According to r²SCAN, a sheet of AgBiPCl (remark: without LO-TO splitting) has a highest Γ-point phonon frequency of 304 cm^-1.

At the GGA-PBE level, a sheet of NbSSe (on the lattice of MoSSe) (remark: without LO-TO splitting) shows a highest Γ-point phonon frequency of 389 cm^-1.

According to GGA-PBEsol, a sheet of MoSSe (remark: without LO-TO splitting) has a highest Γ-point phonon frequency of 393 cm^-1.

At the SevenNet-l3i5 (machine-learned potential) level, W2MoO9 (No. 65) (remark: without LO-TO splitting) shows a highest Γ-point phonon frequency of 975 cm^-1.

At the CHGNet 0.3.0 (machine-learned potential) level, BST50 (No. 225) (+3% strain along [111], no Poisson relaxation) (remark: without LO-TO splitting) shows a highest Γ-point phonon frequency of 749 cm^-1.

At the MACE-MPA-0 (machine-learned potential) level, In2GaAlS6 (No. 187) (remark: without LO-TO splitting) shows a highest Γ-point phonon frequency of 404 cm^-1.

According to GFN1-xTB (tight binding), InGa2SbN4 (No. 111) (remark: without LO-TO splitting) has a highest Γ-point phonon frequency of 549 cm^-1.

When CaSO4 (Cmcm) is measured, the highest zone-centre phonon is 1160 cm⁻¹ (Raman). At the r²SCAN level, CaSO4 (F-43m) (remark: without LO-TO splitting) shows a highest Γ-point phonon frequency of 1126 cm^-1.

According to GGA-PBEsol, AlCu (P4/mmm) (-0.75% uniaxial strain along [110]) (remark: without LO-TO splitting) has a highest Γ-point phonon frequency of 264 cm^-1.

According to MACE-MPA-0 (machine-learned potential), NbCr2Si6 (C222) (remark: without LO-TO splitting) has a highest Γ-point phonon frequency of 419 cm^-1.

In the lab, unstrained SiC (3C (zinc blende), F-43m) shows a highest zone-centre phonon of 797.5 cm⁻¹ (292 K, FTIR reflectance). At the Tersoff (force field) level, 4H-silicon carbide (No. 186) (-2.4% [0001] uniaxial strain) (remark: without LO-TO splitting) shows a highest Γ-point phonon frequency of 1018 cm^-1.

At the rigid-ion Morse (force field) level, Sr2TiSnO6 (No. 123) (external pressure of 3 GPa) (remark: without LO-TO splitting) shows a highest Γ-point phonon frequency of 814 cm^-1.